When Rb2Cs2PI (space group R-3m) is calculated with PBE+D3(BJ), the c<sub>44</sub> is 4.08 GPa, the Poisson's ratio (Hill) is 0.332, the longitudinal acoustic velocity (polycrystalline average) is 2.038 km/s, the isotropic aggregate V<sub>S</sub> is 1.021 km/s and the Debye temperature (elastic) is 90.85 K.
We ran GFN1-xTB (tight binding) on Sn6GeSi9 (space group R3m) and found that its c<sub>44</sub> is 15.28 GPa, its Poisson's ratio (Hill) is 0.410, its Vickers hardness H<sub>V</sub> from an empirical formula is 1.724 GPa, its longitudinal acoustic velocity (polycrystalline average) is 4.252 km/s, its isotropic aggregate V<sub>S</sub> is 1.662 km/s and its Debye temperature (elastic) is 189.2 K.
We ran PET-OMat-S (machine-learned potential) on Ni<sub>4</sub>CdMgO<sub>8</sub> (space group I-4m2) and found that its c<sub>44</sub> is 74.02 GPa, its Poisson's ratio (Hill) is 0.329, its longitudinal acoustic velocity (polycrystalline average) is 6.006 km/s, its isotropic aggregate V<sub>S</sub> is 3.034 km/s and its Debye temperature (elastic) is 456.7 K.
When ordered TiS<sub>0.5</sub>Se<sub>1.5</sub> (space group P3m1) is calculated with PBE+D3(BJ), the c<sub>44</sub> is 5.27 GPa and the Poisson's ratio (Hill) is 0.325.
When purple plague (Al<sub>2</sub>Au) (space group Fm-3m) (keeping the AuGa<sub>2</sub> lattice) is calculated with DFT (PBEsol), the c<sub>44</sub> is 50.17 GPa, the Drude plasma energy ħω_p averaged over directions is 7.528 eV, the direction-averaged resistivity scaling figure of merit (ρ<sub>0λ</sub>) is 10.43 10⁻¹⁶ Ω m², the Poisson's ratio (Hill) is 0.313, the longitudinal acoustic velocity (polycrystalline average) is 4.444 km/s and the isotropic aggregate V<sub>S</sub> is 2.319 km/s.
We ran MACE-MPA-0 (machine-learned potential) on NbFe<sub>3</sub>Li<sub>2</sub>O<sub>8</sub> (space group R-3m) (remark: not the ground state) and found that its c<sub>44</sub> is 47.55 GPa, its Poisson's ratio (Hill) is 0.296, its longitudinal acoustic velocity (polycrystalline average) is 6.602 km/s, its isotropic aggregate V<sub>S</sub> is 3.554 km/s and its Debye temperature (elastic) is 522.1 K.
As measured, TiO2 (phase not stated) has a Debye temperature of 760 K (limit as T approaches 0 K). As measured, TiO2 (rutile, P42/mnm) has a Poisson's ratio of 0.28, a longitudinal speed of sound of 9.26 km/s (polycrystal, Hill average from single-crystal data) and a transverse speed of sound of 5.14 km/s (polycrystal, Hill average from single-crystal data). We ran rigid-ion Morse (force field) on TiO<sub>2</sub> (space group P3<sub>2</sub>21) and found that its c<sub>44</sub> is 11.73 GPa, its Poisson's ratio (Hill) is 0.406, its longitudinal acoustic velocity (polycrystalline average) is 7.007 km/s, its isotropic aggregate V<sub>S</sub> is 2.783 km/s and its Debye temperature (elastic) is 350.7 K.
When GaB<sub>2</sub>As<sub>3</sub> (space group P3m1) (keeping the AlB<sub>2</sub>As<sub>3</sub> lattice) is calculated with SevenNet-l3i5 (machine-learned potential), the c<sub>44</sub> is 36.43 GPa, the Poisson's ratio (Hill) is 0.272, the longitudinal acoustic velocity (polycrystalline average) is 4.934 km/s, the isotropic aggregate V<sub>S</sub> is 2.763 km/s and the Debye temperature (elastic) is 360.4 K.
We ran SevenNet-0 (machine-learned potential) on VHfN<sub>2</sub> (space group P-6m2) and found that its c<sub>44</sub> is 60.14 GPa, its Poisson's ratio (Hill) is 0.350, its longitudinal acoustic velocity (polycrystalline average) is 5.934 km/s, its isotropic aggregate V<sub>S</sub> is 2.849 km/s and its Debye temperature (elastic) is 439.0 K.
When Zn<sub>2</sub>HgCdSe<sub>4</sub> (space group P3m1) is calculated with PET-OMAD-S (machine-learned potential), the c<sub>44</sub> is 17.18 GPa.
When L12 Ag3Au (space group Pm-3m) is calculated with DFT (PBE), the c<sub>44</sub> is 44.16 GPa, the Poisson's ratio (Hill) is 0.370, the longitudinal acoustic velocity (polycrystalline average) is 3.460 km/s, the isotropic aggregate V<sub>S</sub> is 1.571 km/s and the Debye temperature (elastic) is 202.2 K.
We ran CHGNet 0.3.0 (machine-learned potential) on SnLi<sub>2</sub>O<sub>2</sub> (space group P-3m1) and found that its c<sub>44</sub> is 51.14 GPa, its Poisson's ratio (Hill) is 0.308, its longitudinal acoustic velocity (polycrystalline average) is 5.247 km/s, its isotropic aggregate V<sub>S</sub> is 2.764 km/s and its Debye temperature (elastic) is 407.2 K.
In experiments on CdS (P63mc), the C44 is 14.89 GPa (quoted from Bolef et al.), the Poisson's ratio is 0.364 (isotropic average of measured elastic constants), the longitudinal speed of sound is 4500 m/s, or 4.5 km/s (hexagonal, point group 6mm, single crystal, extensional mode), the transverse speed of sound is 1.84 km/s (wurtzite) and the Debye temperature is 215 K (wurtzite, calorimetric, low-temperature limit). When wurtzite CdS (space group P6<sub>3</sub>mc) is calculated with PET-OMAD-S+D3(BJ) (machine-learned potential), the c<sub>44</sub> is 12.99 GPa, the Poisson's ratio (Hill) is 0.392, the longitudinal acoustic velocity (polycrystalline average) is 4.120 km/s, the isotropic aggregate V<sub>S</sub> is 1.735 km/s and the Debye temperature (elastic) is 202.3 K.
When BaGe2P2 (space group I4/mmm) is calculated with PET-MAD-S 1.6 (machine-learned potential), the c<sub>44</sub> is 0.93 GPa.
We ran PET-MAD-S 1.6 (machine-learned potential) on Sn<sub>3</sub>CuAu<sub>2</sub> (space group P6<sub>3</sub>/mmc) and found that its c<sub>44</sub> is 24.07 GPa, its Poisson's ratio (Hill) is 0.364, its longitudinal acoustic velocity (polycrystalline average) is 3.280 km/s, its isotropic aggregate V<sub>S</sub> is 1.515 km/s and its Debye temperature (elastic) is 182.8 K.
When chalcopyrite MgSiAs<sub>2</sub> (space group I-42d) is calculated with SevenNet-0 (machine-learned potential), the c<sub>44</sub> is 23.45 GPa, the Poisson's ratio (Hill) is 0.349, the longitudinal acoustic velocity (polycrystalline average) is 4.937 km/s, the isotropic aggregate V<sub>S</sub> is 2.380 km/s and the Debye temperature (elastic) is 275.6 K.